DFT results

Q: What does GFN1-xTB (tight binding) give for Zr2CuSe4 (Fd-3m) (-0.5% biaxial strain in the (110) plane)?
A: The near-Fermi-level density of states (DOS, window half-width ≈ 0.4 eV) is 0.863 states/eV per atom, the E_strain is 0.279 meV per atom and the ⟨σ∥⟩ (tension positive) is -0.493 GPa.

Q: What does DFT-PBE give for ScSb (Fm-3m, cubic) (with the lattice vectors of ScSe)?
A: The B0 is 144 GPa.

Task: estimate the DFT-PBEsol result for GaAl4N5 (R3m).
Answer: density 3.857 g/cm³, avg. NN distance rNN 1.898 Å, lattice constant a 3.113 Å, length of lattice vector c 38.12 Å and average distance from the N site to its 4 nearest neighbors 1.906 Å

Task: estimate the RPBE result for LaBiFe2O6 (R3, rhombohedral).
Answer: largest atomic spin magnetic moment 3.731 μB

Q: What does DFT (LDA) give for BiNb2Ge2Sb (P4mm, tetragonal) (biaxial ε∥ = -0.8%, (100) plane)?
A: The near-Fermi-level density of states (DOS, window half-width ≈ 0.2 eV) is 0.282 states/eV per atom.

Q: What does DFT-PBEsol give for Ge3C (R3m, rhombohedral)?
A: The ΔHf is 0.57 eV/atom.

Task: estimate the r²SCAN+rVV10 result for ordered GaP0.25As0.75 (Pc, monoclinic).
Answer: orientationally averaged effective hole mass (harmonic average) 0.151 m0

Task: estimate the PBE+D3(BJ) result for CsCl-type CsBr.
Answer: average electronic part of the relative permittivity 3.040, orientationally averaged refractive index in the long-wavelength limit 1.743 and birefringence n∥ − n⊥ relative to the optic axis 0.000
When it is measured, the electronic permittivity is 2.78 and the refractive index is 1.6974 (cubic, single crystal, at 589 nm, 298 K).

Task: estimate the HSE06@PBE result for ordered MoSe0.5Te1.5 (P3m1, trigonal).
Answer: computed Eg 1.03 eV

Q: What does MACE-MPA-0 (machine-learned potential) give for Ag2Cu3NiSn2 (Pm)?
A: The B0 is 93 GPa.

Task: estimate the DFT-PBE result for wurtzite ZnTe.
Answer: V/N 29.5 Å^3/atom
Experimentally, ZnTe (P63mc) has a volume of 27.59 Å³/atom (diffraction).

Task: estimate the DFT-PBEsol result for Mn5Cu3 (I4/mmm, tetragonal) (remark: not the ground state; doubtful).
Answer: density 8.463 g/cm³, avg. NN distance rNN 2.511 Å, lattice constant a 5.023 Å, length of lattice vector c 7.238 Å and average distance from the Cu site to its 12 nearest neighbors 2.527 Å

Task: estimate the PET-MAD-S 1.6+D3(BJ) (machine-learned potential) result for BiSc2N3 (Immm).
Answer: ΔHf -1.19 eV/atom

Task: estimate the DFT-HSE06 result for a sheet of GaTe (on the lattice of GaSe).
Answer: IP 4.84 eV

Q: What does PW91 give for RbAlO2 (Fd-3m) (+0.8% biaxial strain in the (001) plane)?
A: The computed Eg is 3.47 eV.

Q: What does DFT-PBEsol give for Cd3Be3S5Se (P3m1, trigonal) (+2% strain applied along the [0001] axis)?
A: The electron effective mass m* is 0.22 m0.